YbZn (Cmcm) was studied in DFT-r2SCAN, where its calculated band gap equals 0.0 eV.
vanadium diphosphide (VP₂) (C2/m) was studied in r2SCAN+rVV10, where its calculated band gap equals 0.0 eV.
Within HSE06+D3, CdHfCl₆ (P-31c) is found to have a calculated band gap of 5.1 eV.
Within G0W0 with spin-orbit coupling, Li₃BiSe₃ (R3c) is found to have a calculated band gap of 2.9 eV.
K₂AuP (Cmcm) was studied in DD-r2SCANH with spin-orbit coupling, where its calculated band gap equals 1.8 eV.
Within DD-r2SCANH with spin-orbit coupling, Cu2CoRhO4 (P2/m) is found to have a calculated band gap of 1.8 eV.
InBN (Pca21) was studied in r2SCAN+rVV10, where its calculated band gap equals 0.0 eV.
perovskite-type RbNbO3 (Amm2) was studied in DFT-HSE06, where its calculated band gap equals 3.8 eV.
Ca₃GeBr₂ (Immm) was studied in r2SCAN+rVV10, where its calculated band gap equals 0.3 eV.
silver aluminum telluride (AgAlTe₂) (P-4m2) was studied in r2SCAN+rVV10, where its calculated band gap equals 1.1 eV. In the lab, AgAlTe2 (chalcopyrite, I-42d) shows a band gap of 2.27 eV (direct).
NiSi2P3 (Imm2) was studied in DFT-r2SCAN, where its calculated band gap equals 0.0 eV.
Within DFT-HSE06, Ca3SiO (P63/mmc) is found to have a calculated band gap of 1.2 eV. As measured, Ca3SiO (Pnma) has a band gap of 0.87 eV (powder, diffuse reflectance).
alpha-SnS (Pnma) was studied in HSE06 with spin-orbit coupling, where its calculated band gap equals 1.1 eV. In experiments on it, the band gap is 1.1 eV (orthorhombic, approximate).
Within an optimally tuned hybrid with spin-orbit coupling, CsAsSe₂ (Cm) is found to have a calculated band gap of 3.2 eV.
Within DFT-HSE06, Li₂(BF₄)(BH₄) (P-4) is found to have a calculated band gap of 8.5 eV.
Within r2SCAN+D4, Ge₂TeI₂ (R-3m) is found to have a calculated band gap of 1.3 eV.
Within DFT-HSE06, K₂Mn₂SbP (P4mm) is found to have a calculated band gap of 1.5 eV.
Within DFT-HSE06, PtSc6Br10 (P-1) is found to have a calculated band gap of 1.3 eV.
Within DFT-HSE06, Cu₂HfBr₆ (R-3) is found to have a calculated band gap of 3.0 eV.
AuICl₄ (C2/m) was studied in rev-vdW-DF2, where its calculated band gap equals 0.4 eV.
TlSbP₂Se₆ (P2₁) was studied in G0W0 with spin-orbit coupling, where its calculated band gap equals 2.3 eV. When it is measured, the band gap is 1.68 eV (powder, diffuse reflectance).
Within DFT-HSE06, monoclinic Cu₂SiS₃ is found to have a calculated band gap of 2.5 eV. In experiments on it, the band gap is 2.56 eV (powder).
Within DFT-HSE06, CsClF₂ (P6₃/mmc) is found to have a calculated band gap of 5.6 eV.
Ba₂CaNbO₅(OH) (Cm) was studied in DFT-HSE06, where its calculated band gap equals 5.1 eV.
KBe₂Br₃Cl₂ (C2) was studied in DFT-HSE06, where its calculated band gap equals 6.3 eV.
Within DD-RSH-CAM with spin-orbit coupling, matlockite (lead chlorofluoride) (P4/nmm) is found to have a calculated band gap of 5.1 eV. In the lab, it shows an optical gap of 4.59 eV (single crystal, transmission edge).
Within DFT-r2SCAN, AgTe₂ (Pa-3) is found to have a calculated band gap of 0.0 eV.
Ni₂MnO₄ (Cmmm) was studied in DFT-HSE06, where its calculated band gap equals 3.3 eV.
Within DD-r2SCANH with spin-orbit coupling, B1 thallium chloride is found to have a calculated band gap of 3.6 eV. Experiment gives TlCl (Pm-3m) a band gap of 3.22 eV (indirect).
Within r2SCAN+rVV10, 3R-niobium disulfide is found to have a calculated band gap of 0.2 eV. Experiment gives NbS2 (2H, P63/mmc) a band gap of 0 eV (a metal, no gap).
LiAuSe (Fddd) was studied in DFT-HSE06, where its calculated band gap equals 2.2 eV.
Within DFT-HSE06, CaB₂S₄ (R-3) is found to have a calculated band gap of 3.9 eV.